formula, space group, system, method, remark, result, measured
In2GeSiO7, "Cm, no. 8", -1% strain applied along the [100] axis, HSE06@PBE, -, theoretical band gap 4.25 eV, -
Pb3HfTi2O9, Pmm2, -, PW91, doubtful, hole mass (harmonic mean over directions) 0.526 m_e, -
Ti7Cu3Al4, "P4mm, no. 99", -, DFT (PBE), doubtful, largest spin moment on one atom 0.362 μB, -
NbMoAl4, "F222, no. 22", at a pressure of 15 GPa, DFT (PBE), -, volume 14.7 Å³ per atom, -
NbTi5O12, "C2/m, no. 12", biaxially strained by -2.4% in the (001) plane, GFN1-xTB (tight binding), "doubtful: the average over energy may be far from the value at the Fermi level itself, and can even change the other way", density of states within about 0.4 eV of the Fermi level 0.302 states/eV per atom, -
ordered CsPbCl1.5I1.5, "P-4m2, no. 115", -, DFT (PBE), -, lowest optical phonon at the zone centre (negative if imaginary) -82.93 cm⁻¹, -
YFeO3, P63/mmc, "+4.5% biaxial strain in the (0001) plane, other dimensions held", DFT (PBEsol), not the ground state, "density of states within about 0.2 eV of the Fermi level 0.521 states/eV per atom; spin polarisation near the Fermi level 19.02 %; largest spin moment on one atom 3.306 μB; energy relative to the unstrained cell 47.19 meV/atom; mean in-plane stress, positive in tension 12.40 GPa", -
ordered In0.25Ga0.75S, "P3m1, no. 156", -, PET-MAD-S 1.6+D3(BJ) (machine-learned potential), -, shear modulus (Hill average) 21.37 GPa; Young's modulus (Hill average) 53.89 GPa; elastic constant C11 107.8 GPa; elastic constant C12 35.43 GPa; elastic constant C13 12.79 GPa; elastic constant C33 43.24 GPa, -
Sc2GaN3, "Pm, no. 6", -, DFT (PBE), doubtful: it includes the strain energy of another functional's geometry, formation energy -1.18 eV per atom, -
MgO, Fm-3m, "+2.4% biaxial strain in the (001) plane, other dimensions held", DFT-LDA, -, mean electron effective mass 0.33 electron masses, -
MgSiNSb, "P3m1, no. 156", -1% strain applied along the [0001] axis, revPBE, -, lowest optical phonon at the zone centre (negative if imaginary) 122.2 cm⁻¹, -
Ir3Co7, "P3m1, no. 156", at a pressure of 10 GPa, DFT-LDA, -, density of states within about 0.2 eV of the Fermi level 1.116 states/eV per atom; spin polarisation near the Fermi level -8.90 %; largest spin moment on one atom 1.557 μB, -
PtPd2NiSi4, "Pm, no. 6", at a pressure of 4.5 GPa, DFT (PBEsol), -, density of states within about 0.2 eV of the Fermi level 0.255 states/eV per atom, -
HfVS4, Pc, -, DFT (PBE), -, formation energy -1.03 eV per atom, -
NbPBr, "P-6m2, no. 187", using the NbPCl cell parameters, PBE+D3(BJ), -, density of states within about 0.2 eV of the Fermi level 0.431 states/eV per atom, -
ordered MoS0.25Se1.75, "P3m1, no. 156", biaxially strained by -1.6% in the (0001) plane, GFN1-xTB (tight binding), doubtful: it relaxed to a cell whose proportions differ from the given one's by over 8%, theoretical band gap 0.76 eV, -
Y4MgZnSe8, F-43m, at 1 GPa, DFT (PBE), -, lattice constant a 11.54 Å; density 4.660 g/cm³; mean distance to the nearest neighbour 2.635 Å; shortest distance from Mg to its first shell of neighbours 2.581 Å; longest distance from Mg to its first shell of neighbours 2.581 Å; change in volume -1.793 %, -
silica, "Pna21, no. 33", -, WC, -, volume 13.5 Å³ per atom, SiO2 (P3221): volume = 12.56 Å³/atom (diffraction)
Ba2ZrSnO6, "P4/mmm, no. 123", -, HSE06@PBE, -, theoretical band gap 3.52 eV, "BaZr0.5Sn0.5O3 (alloy, Pm-3m): band gap = 4.2 eV (UV-vis diffuse reflectance at room temperature)"
ThAu, "Cmcm, no. 63", biaxially strained by +3% in the (001) plane, SevenNet-l3i5 (machine-learned potential), -, "energy relative to the unstrained cell 10.51 meV/atom; mean in-plane stress, positive in tension 2.121 GPa", -
SbGa3O6, "R3, no. 146", -, DFT (PBEsol), -, density 6.534 g/cm³; mean distance to the nearest neighbour 1.978 Å; lattice constant a 5.237 Å; lattice constant c 13.70 Å; mean distance from the Ga site to its 6 nearest neighbours 2.024 Å, -
IrPdGeSi, "Pm, no. 6", biaxially strained by -1.2% in the (100) plane, DFT-LDA, -, lattice constant a 5.526 Å; lattice constant b 3.483 Å; lattice constant c 6.010 Å; density 11.47 g/cm³; mean distance to the nearest neighbour 2.417 Å; shortest distance from Pd to its first shell of neighbours 2.409 Å, -
zinc-blende InSb, F-43m, +1% biaxial strain in the (111) plane, PET-OMat-S (machine-learned potential), -, lowest optical phonon at the zone centre (negative if imaginary) 156.0 cm⁻¹, -
MgPdTe4, "P21/c, no. 14", -, DFT (PBE), -, density of states within about 0.4 eV of the Fermi level 0.457 states/eV per atom, -
NbCrMo, P3m1, -, r2SCAN meta-GGA, -, volume 15.0 Å³ per atom, -
ordered Cd0.5Zn0.5Ga2O4, "F-43m, no. 216", -, DFT-LDA, -, hole mass (harmonic mean over directions) 1.891 m_e, -
ordered Mg0.2Cd0.2Zn0.6O, "R3m, no. 160", -, MACE-MPA-0+D3(BJ) (machine-learned potential), -, formation energy -1.71 eV per atom, -
Bi4NO4Cl, "C2/m, no. 12", -, DFT-LDA, -, formation energy -0.82 eV per atom, -
chromium(III) telluride, "R-3, no. 148", +2.4% strain applied along the [0001] axis, DFT (PBEsol), doubtful, density of states within about 0.2 eV of the Fermi level 0.302 states/eV per atom; spin polarisation near the Fermi level 44.71 %, -
ZnSnN2, Pmc21, -, DFT (PBEsol), -, volume 13.3 Å³ per atom, -
Ti3SiO8, "Cmmm, no. 65", -, RPBE, -, volume 10.2 Å³ per atom, -
ScBr2, "Fm-3m, no. 225", -, PET-OMat-S (machine-learned potential), -, formation energy -1.38 eV per atom, -